Computed values

Q: What does DFT-PBEsol give for ScGaO3 in R3m, no. 160 (using the GaAlO3 cell parameters)?
A: The static relative permittivity is 14.4.

Task: estimate the DFT-PBE result for ZrAg2SrS4 in Cmm2, no. 35 (remark: doubtful).
Answer: static relative permittivity 14.8

Q: What does DFT-PBEsol give for ordered Si0.5Ge0.5O2 in Cmmm, no. 65 ((001) in-plane biaxial strain of -2.25%, no out-of-plane cell relaxation)?
A: The static relative permittivity is 10.9.

Task: estimate the DFT-PBEsol result for BTaO4 in I41/amd.
Answer: static relative permittivity 14.5

Task: estimate the DFT-PBEsol result for HfSiC2 in P63mc (+1.6% biaxial strain in the (0001) plane, other dimensions held) (remark: doubtful).
Answer: static relative permittivity 19.0

Task: estimate the DFT (LDA) result for sodium bismuth fluoride in R-3m, no. 166.
Answer: static relative permittivity 14.5

Task: estimate the DFT-PBE result for zinc-blende ZnS in F-43m, no. 216 (+1.2% equibiaxial strain in (001)).
Answer: static relative permittivity 9.5
Experimentally, unstrained ZnS (cubic (-43m), F-43m) has a static permittivity of 8.37.

Task: estimate the DFT-PBEsol result for CsBr in Fm-3m (on the lattice of CsCl).
Answer: static relative permittivity 4.8
As measured, unstrained CsBr (Pm-3m) has a static permittivity of 6.67.

Q: What does DFT-PBEsol give for ScAlN2 in P3m1?
A: The static relative permittivity is 11.7.

Q: What does PBE+D3(BJ) give for Cd2SnZnO4 in Amm2?
A: The static relative permittivity is 31.6.

Task: estimate the DFT-r2SCAN result for cotunnite-type ZrO2 in Pnma.
Answer: static relative permittivity 27.9
In the lab, ZrO2 (phase not stated) shows a static permittivity of 25.

Task: estimate the DFT (LDA) result for cubic antiperovskite Na3OCl.
Answer: static relative permittivity 14.7

Q: What does DFT (LDA) give for B1 lithium chloride (+2% equibiaxial strain in (111))?
A: The static relative permittivity is 11.6.
In experiments on unstrained LiCl (Fm-3m), the static permittivity is 12 (table mostly at 300 K).

Q: What does DFT-PBEsol give for dolomite-type BaB2TiO6 in R-3, no. 148 (uniaxial [0001] strain of +2%)?
A: The static relative permittivity is 17.8.
Measurements on unstrained BaB2TiO6 (R-3) find a static permittivity of 11.5 (ceramic, at microwave frequency).

Q: What does DFT-PBEsol give for 2H delafossite copper aluminum oxide (at 8 gigapascals)?
A: The static relative permittivity is 9.5.
In the lab, CuAlO2 (R-3m) at ambient pressure shows a static permittivity of 9.3 (single crystal, in the basal plane, infrared reflectance and fringe fit).

Task: estimate the DFT-PBEsol result for Hf2SiGeO8 in P2/m, no. 10.
Answer: static relative permittivity 22.5